Calculated properties

formula	symmetry	system	theory	result	experiment
PbRu3O8	C2/m	-3% uniaxial strain along [001], other dimensions held	MACE-MPA-0 (machine-learned potential)	strain-induced change in total energy 6.978 meV atom⁻¹; uniaxial normal stress (compression negative) -6.301 GPa	-
LaLuAl2O6	P-3m1	(11-20)-plane biaxial strain: +0.75%	r²SCAN	hole effective mass m_h* harmonically averaged over directions 1.988 m0; strain-induced change in total energy 0.847 meV atom⁻¹; average in-plane stress (tensile positive) 1.641 GPa	-
sodium metaantimonate	R3c	-	LDA	volume per atom 11 Å³ per atom	NaSbO3 (R-3): volume = 12.92 Å³/atom (diffraction)
TiVSe2Te2	-	2D sheet, both in-plane lattice constants changed by +2%	PW91	density of states within about 0.2 eV of the Fermi energy 0.508 states/eV per atom; spin polarization near E_F 58.22 %; maximum atom-resolved spin moment 1.224 Bohr magnetons	-